First-principles data

LuAlCO (R-3m) by PBEsol -> elastic Debye temperature 553.7 K
Pb3CdSnS5 (R3m), under uniaxial strain of +1% in the [0001] direction by r2SCAN -> energy relative to the unstrained cell 0.468 meV/atom, uniaxial stress, positive in tension 0.611 GPa
LaCuS2 (Pmma) by vdW-DF2 -> lowest optical phonon at the zone centre (negative if imaginary) 21.80 cm⁻¹
trigonal LN by TPSSh -> calculated smallest direct gap 4.646 eV; vs measured: smallest direct gap 4.12 eV (optical absorption)
MnP-type platinum silicide by PBEsol -> lattice constant a 5.573 Å, lattice constant b 3.610 Å, lattice constant c 5.923 Å, density 12.44 g/cm³, mean distance to the nearest neighbour 2.422 Å; vs measured: a = 5.61, b = 3.6, c = 5.95 Å (powder, X-ray diffraction, on the paper's own axes), density 12.4 g/cm³ (MnP type)
SrMgAl3 (I-4m2) by SevenNet-0 (machine-learned potential) (remark: without LO-TO splitting) -> highest zone-center phonon frequency 302 cm-1
GeSi2 (P-3m1), -3% biaxial strain in the (0001) plane by HSE12 -> calculated band gap 1.01 eV
Al2Ga2PAsSb2 (Amm2) by r2SCAN -> mean electron effective mass 0.15 m_e
MgZn3O4 (Cmmm), under uniaxial strain of -3.6% in the [100] direction by optB88-vdW -> calculated smallest direct gap 1.522 eV; vs measured: MgZn3O4 (alloy, P63mc): band gap 3.83 eV (film, optical absorption)
YCs2BiSeS3 (Pm) by PET-OMAD-S (machine-learned potential) (remark: without LO-TO splitting) -> highest zone-center phonon frequency 243 cm-1
Cs2CdS2 (Ibam), (010) biaxial strain, ε = +1.6% by MS1 -> energy relative to the unstrained cell 1.774 meV/atom, mean in-plane stress, positive in tension 0.569 GPa
TaTi2Ru3 (P4/mmm) by HSE06 -> formation energy -0.85 eV/atom
PdPtAgGa (I4/mmm), (001) biaxial strain, ε = +2% by PBEsol -> lowest optical phonon at the zone centre (negative if imaginary) 81.54 cm⁻¹
Fe3Al2Si (P-3m1) by LDA (remark: doubtful: it includes the strain energy of another functional's geometry) -> formation energy -0.46 eV/atom
AgCdVSO3 (P1), at the lattice parameters of AgZnVSO3 by PBEsol -> lowest optical phonon at the zone centre (negative if imaginary) 41.98 cm⁻¹
GdCuO2 (R-3m) by PBEsol -> net magnetic moment 1.75 μB/atom